Simulation summary

Q: What does DFT (PBEsol) give for Mg5 S1 Te5 Zn1 [P3m1]?
A: The C13 is 28.16 GPa, the C33 is 66.71 GPa, the C44 is 10.89 GPa, the isotropic Poisson ratio (VRH) is 0.352, the polycrystalline longitudinal sound velocity is 3.842 km/s and the polycrystalline shear wave velocity is 1.837 km/s.

Q: What does optB88-vdW give for Ag1 Mg1 Pd2 [P4/mmm]?
A: The compression modulus is 113 GPa.

Task: estimate the BLYP result for Al4 Cu5 Pt1 [P3m1] (remark: doubtful).
Answer: near-Fermi-level density of states (DOS, window half-width ≈ 0.2 eV) 0.297 states/eV per atom

As measured, BiSBr (Pnma) has a volume of 26.00 Å³/atom (diffraction).
Task: estimate the rev-vdW-DF2 result for demicheleite-(Br) (BiSBr).
Answer: V/N 27.3 Å³ per atom